Computed values

C6H18Si2Te (C2/c) by r2SCAN+D3(BJ) → atomic volume 10.7 Å3/atom
delafossite ScCuO2 (R-3m), +3% biaxial strain in the (0001) plane by r2SCAN → atomic volume 13.4 Å3/atom; vs expt.: unstrained ScCuO2 (R-3m): volume 12.75 Å³/atom (diffraction)
SbN2F5 (Immm) by rev-vdW-DF2 (remark: doubtful: two programs disagree under rev-vdW-DF2) → atomic volume 16.9 Å3/atom
Sc2FeAg (P4/mmm) by PBEsol → atomic volume 16.9 Å3/atom
RuAuF6 (R-3) by MACE-MPA-0 (machine-learned potential) → atomic volume 15.6 Å3/atom
Zn5MgSe2Te4 (P3m1) by r2SCAN → atomic volume 27.4 Å3/atom
δ′-niobium nitride, +1.5% strain applied along the [11-20] axis by PBEsol → atomic volume 10.5 Å3/atom; vs expt.: unstrained NbN (P63/mmc): volume 10.55 Å³/atom (diffraction)
Al4NiSc2Ge2 (I4/mmm) by r2SCAN → atomic volume 16.9 Å3/atom
SrAuAs (P-6m2), +1.6% biaxial strain in the (0001) plane by PET-OMat-S (machine-learned potential) → atomic volume 26.0 Å3/atom
ZnOsMnMo (F-43m) by MACE-MPA-0 (machine-learned potential) → atomic volume 14.1 Å3/atom
Ni3Y2 (Cmce) by r2SCAN → atomic volume 17.3 Å3/atom
C4H16Cl6N2Pt (Immm), at 2 GPa by HSE06+D3 → atomic volume 11.5 Å3/atom
CdHgMgSe3 (P3m1) by r2SCAN → atomic volume 28.2 Å3/atom
Ti3Sr2BaO9 (P-3m1), +1.6% strain applied along the [11-20] axis by rigid-ion Morse (force field) → atomic volume 12.4 Å3/atom
AlIn5N3As3 (P3m1) by PET-OMat-S (machine-learned potential) → atomic volume 21.3 Å3/atom
RaAs2O6 (P-31m) by LAK → atomic volume 14.3 Å3/atom
Heusler InNi2U, +2.4% isotropic strain within the (001) plane by PBEsol → atomic volume 16.7 Å3/atom
SnSi7 (P-4m2) by PBEsol → atomic volume 21.6 Å3/atom
Cu4TlRbCl4I2 (Pm) by r2SCAN → atomic volume 26.3 Å3/atom
2H-tantalum disulfide by r2SCAN+D3(BJ) → atomic volume 19.2 Å3/atom; vs expt.: volume 19.18 Å³/atom (diffraction)
Al4PtNiCo4Ir2Ti4 (I-42m), -2% strain applied along the [001] axis by CHGNet 0.3.0 (machine-learned potential) → atomic volume 13.4 Å3/atom
Sn2CuPd2Au (P3m1) by r2SCAN → atomic volume 17.0 Å3/atom
SrTe3 (P-421m), under 1 GPa pressure by GAM → atomic volume 35.5 Å3/atom
scandium iodide (ScI3) (Cmcm) by rVV10 → atomic volume 37.0 Å3/atom
Cs2FeBrF6 (I4/mmm) by LDA+U → atomic volume 18.3 Å3/atom
GaInPAs (Pmm2) by PBEsol → atomic volume 23.9 Å3/atom
ZnMnSrAs (P4/nmm) by HSE06 (remark: doubtful) → atomic volume 25.3 Å3/atom
lithium tetraselenophosphate (Li3PSe4) (I-42m) by vdW-DF3-opt1 → atomic volume 22.5 Å3/atom
ordered Ge0.875Si0.125C (R3m) by r2SCAN+rVV10 → atomic volume 12.3 Å3/atom
Li2SiWO6 (R3) by PET-OMat-S (machine-learned potential) → atomic volume 10.2 Å3/atom
C24H20ClNO2Se2 (P-1) by HSE06+D3(BJ) → atomic volume 11.0 Å3/atom
SnAl2SrO6 (P4/mmm) by mBEEF → atomic volume 10.2 Å3/atom